Computed values

## Zn2CdS2Se [I-4m2]
DFT (LDA) results
calculated smallest direct gap: 1.252 eV

## NaNCO [R3m], (0001) plane strained biaxially by +1.5%, remaining dimensions unchanged
PBE0@PBE results
calculated smallest direct gap: 6.847 eV

## SiGeO4 [Cmmm]
DFT (LDA) results
calculated smallest direct gap: 3.086 eV

## InAl2N3 [P3m1], +3% biaxial strain in the (0001) plane
DFT (PBEsol) results
calculated smallest direct gap: 1.190 eV

## B1 CaTe, (111) plane strained biaxially by -3%, remaining dimensions unchanged
hybrid DFT (HSE06) results
calculated smallest direct gap: 3.278 eV

## ZnSe, (111) in-plane biaxial strain of +2%
HSEsol results
calculated smallest direct gap: 2.124 eV
expt.: unstrained ZnSe (F-43m): band gap = 2.58 eV (298 K, direct)

## NaMgAs [P4/nmm], +2% biaxial strain in the (001) plane, other dimensions held
DFT (LDA) results
calculated smallest direct gap: 0.949 eV

## cubic BAs, [111] axis strained uniaxially by +3%
DFT (LDA) results
calculated smallest direct gap: 2.836 eV
expt.: unstrained BAs (zinc blende, F-43m): smallest direct gap = 4.12 eV (300 K, spectroscopic ellipsometry)

## diamond (C)
PBE+D4 results
calculated smallest direct gap: 5.701 eV
expt.: smallest direct gap = 7.3 eV (diamond, Γ25'v to Γ15c)

## AlGa2As2Sb [I-4m2]
DFT (LDA) results
calculated smallest direct gap: 0.147 eV

## HfSiC2 [P3m1], (0001) in-plane biaxial strain of +1.6%
DFT (PBEsol) results
calculated smallest direct gap: 1.653 eV

## InP, (001) in-plane biaxial strain of +0.75%
GW (G0W0@LDA) results
calculated smallest direct gap: 1.156 eV
expt.: unstrained InP (sphalerite, F-43m): band gap = 1.35 eV (at Γ)